Computed values

tetragonal V2OTe2 [I4/mmm]
functional: r2SCAN+rVV10
magnetization M: 0.00 μB per atom

trigonal Co4CuC4 [P-3m1]
functional: r²SCAN
remark: the magnetic order is undecided
maximum local magnetic moment: 1.94 μB
magnetization: 0.83 T
magnitude of the spin polarisation P at the Fermi energy: 42 %
energy by which FM order is favored over the best competing order: 0.0 meV per magnetic atom

triclinic RuAu3P3 [P-1]
functional: r2SCAN+rVV10
E_f: -0.29 eV atom⁻¹

monoclinic NbPO5 (niobium oxyphosphate) [C2]
functional: r2SCANh
magnetization M: 0.00 μB per atom

tetragonal ZrB4 [P4/mbm]
functional: r²SCAN
bulk modulus B0: 207 GPa

Co3Sn3As4 [Pbca]
functional: r2SCAN+rVV10
magnetization M: 0.00 μB per atom

cubic distrontium silicide
functional: diffusion Monte Carlo on cohesion (with LDA's fixed nodes, against r2SCAN)
ΔE_coh (DMC − DFT): -0.19 eV atom⁻¹

orthorhombic Fe3VO6 [Ibca]
functional: r2SCAN+U
density ρ: 5.00 g/cm3
energy relative to the most stable decomposition products: 34 meV atom⁻¹

Ti3MoMn6Al2 [P3m1], double counting: fixed, bands: pbesol, kelvin: 600
functional: PBEsol+DMFT at 600 K with a fixed double counting
spectral weight on magnetic ions normalised to the total at the poorer edge of the DMFT energy gap, assigned 0 if there is no gap or a broad band sets it: 0.00 %

Cu2Be2O5 [Pca21]
functional: r²SCAN
density ρ: 4.59 g/cm3
energy relative to the most stable decomposition products: 70 meV atom⁻¹
atomisation energy per atom: 4.89 eV atom⁻¹
electronic DOS g(EF): 0.10 per eV per atom

Na3(ClO4)(O2) [P-42m]
functional: GW (G₀W₀@HSE06)
computed bandgap energy: 5.22 eV

monoclinic Ca2CoAlO5 [P21/c]
functional: r2SCAN+U
elastic shear modulus: 68 GPa
Young's modulus: 175 GPa

orthorhombic Be2SiO4 (beryllium silicate) [Pnma], spin polarisation off
functional: r²SCAN
volume: 8.7 Å³/atom
experimental value: Be2SiO4 (R-3): volume = 8.85 Å³/atom (diffraction)

monoclinic ScPS4 (scandium thiophosphate) [C2/m]
functional: r2SCAN+rVV10
volume: 22.6 Å³/atom

trigonal MgAl3O [P3m1], spin polarisation off
functional: r²SCAN
volume: 14.7 Å³/atom

SbTeCl [F-43m]
functional: rev-vdW-DF2
magnetization M: 0.00 μB per atom